First-principles data

Formula; Symmetry; Case; Functional; Remark; Result; experiment
SnWTe8; P422, No. 89; -; PBE; -; "C11 45.85 GPa; C12 12.49 GPa; C13 0.84 GPa; C33 42.63 GPa; C44 0.21 GPa"; -
Si2C3; I-4m2, No. 119; -1.2% uniaxial strain along [001]; r²SCAN; -; electron band mass 0.36 m₀; -
α-Pt2Si; -; +1.2% biaxial strain in the (110) plane; PBEsol; without LO-TO splitting; maximum zone-center phonon frequency (no LO-TO splitting) 331 1/cm; -
ScHf2Nb; Pmm2, No. 25; -3% biaxial strain in the (001) plane; MS2; -; atomic volume 20 Å³/atom; -
In3GaSbBi3; Pmm2, No. 25; +1% uniaxial strain along [100], other dimensions held; PBEsol; -; "energy relative to the unstrained structure 0.659 meV per atom; uniaxial stress (tension positive) 0.705 GPa"; -
Y3Si6N11; P4bm, No. 100; +1% biaxial strain in the (001) plane, other dimensions held; PBEsol; -; "energy relative to the unstrained structure 2.687 meV per atom; mean biaxial stress (tension positive) 3.761 GPa"; -
TlF; F-43m, No. 216; -; HSE06@PBE; -; calculated electronic band gap 4.3 eV; -
Pb2ZrNbO6; P4/mmm, No. 123; +2% uniaxial strain along [001]; PBE; -; "electronic density of states near the Fermi level (within about 0.2 eV) 0.356 states/eV per atom; energy relative to the unstrained structure 3.979 meV per atom; uniaxial stress (tension positive) 4.547 GPa"; -
R8 Si; -; -; Stillinger-Weber (force field); -; atomic volume 18 Å³/atom; Si (Fd-3m): volume = 20.02 Å³/atom (diffraction)
ordered Mg0.5Zn0.5SnO3; R3, No. 146; +1.5% biaxial strain in the (0001) plane; MACE-MPA-0 (machine-learned potential); -; atomic volume 12 Å³/atom; -
double perovskite ScBa2TaO6; Fm-3m; P4/mmm order with 100% unlike pairs; PBEsol; -; "theoretical density 7.189 g cm⁻³; mean nearest-neighbor separation 2.187 Å; unit-cell parameter a 8.199 Å"; ScBa2TaO6 (Fm-3m): a = 8.226 Å (powder, synchrotron X-ray diffraction)
TlBi; R-3m, No. 166; -; revTPSS; -; electronic density of states near the Fermi level (within about 0.2 eV) 0.596 states/eV per atom; -
Al6Te3SeS2; -; ultrathin sheet; GLLB-SC; -; calculated minimum direct band gap 2.950 eV; -
NiZnSSe; Cm, No. 8; -; PBE; -; net magnetic moment μ 0.0 μB/atom; -
ordered Mg0.5Cd0.5Sn0.5Ge0.5O3; R3, No. 146; +2% uniaxial strain along [1-100]; r²SCAN; -; electron band mass 0.25 m₀; -
In2GaAlN4; Pm; +2% uniaxial strain along [001]; GFN1-xTB (tight binding); -; "energy relative to the unstrained structure 1.846 meV per atom; uniaxial stress (tension positive) 1.984 GPa"; -
ScAlO3; R3m, No. 160; -; PBE; -; θ_D from the mean sound velocity 761.4 K; -
Ba2SrZrTi2O9; Cmmm, No. 65; -; PBE; -; electron band mass 0.65 m₀; -
Ru3Rh; Pm-3m, No. 221; +2% biaxial strain in the (110) plane; PBE; -; atomic volume 14 Å³/atom; -
CrNbTe4; Cmmm, No. 65; -; r²SCAN; doubtful: it includes the strain energy of another functional's geometry; enthalpy of formation -0.3 eV/atom; -
CrNb2N3; I4/mmm, No. 139; -; PBEsol; not the ground state; "electronic density of states near the Fermi level (within about 0.2 eV) 0.492 states/eV per atom; spin polarisation in the vicinity of the Fermi level 24.38 %; largest on-site spin moment 2.305 Bohr magnetons"; -
ordered Ge0.5Si0.5O2; C2, No. 5; +1.5% biaxial strain in the (001) plane; PBE; -; "longest O bond length in the first coordination shell 1.758 Å; lattice strain perpendicular to the (001) planes -0.246 %"; -
C; -; sheet, +4.8% uniaxial strain in its plane, at right angles to a shortest lattice vector, other dimensions held; SCAN; -; "energy relative to the unstrained structure 62.19 meV per atom; uniaxial stress as force per unit width (positive for tension) 15.64 N/m"; -
ordered In0.5Ga0.5N; P3m1, No. 156; -; SevenNet-0 (machine-learned potential); -; enthalpy of formation -0.2 eV/atom; -